First-principles data

intermetallic Ba2MgAu6Al (R-3m, No. 166) by r2SCAN => N(E) within ~0.2 eV of E_F 0.415 states/eV per atom
HfSe3 (hafnium selenide) (P2_1/m, No. 11) by r2SCAN => computed widest gap in the density of states around E_F 0.525 eV, computed E_LUMO − E_HOMO 0.525 eV [experiment: band gap 1.02 eV]